When CsCl-type MgLa (-1% uniaxial strain along [001]) is calculated with PBEsol (remark: without LO-TO splitting), the ω_max(Γ) is 205 1/cm.
We ran SevenNet-l3i5+D3(BJ) (machine-learned potential) on ZnTe (F-43m) (at 2 GPa) and found that its V/N is 27 A^3/atom. As measured, ZnTe (F-43m) at ambient pressure has a volume of 28.22 Å³/atom (diffraction).
We ran PBEsol on cubic boron nitride (-2% biaxial strain in the (110) plane) and found that its lowest optical phonon frequency at Γ (imaginary shown as negative) is 1058 1/cm, its orientation-averaged phonon thermal conductivity at 300 K is 1024 W/(m·K) and its average κL at 300 K (isotopically pure) is 2106 W/(m·K). Experiment gives unstrained BN (cubic, F-43m) a thermal conductivity of 740 W/(m K) (296 K).
We ran HSE06 on SiGe (No. 187) and found that its calculated minimum vertical band gap is 1.138 eV.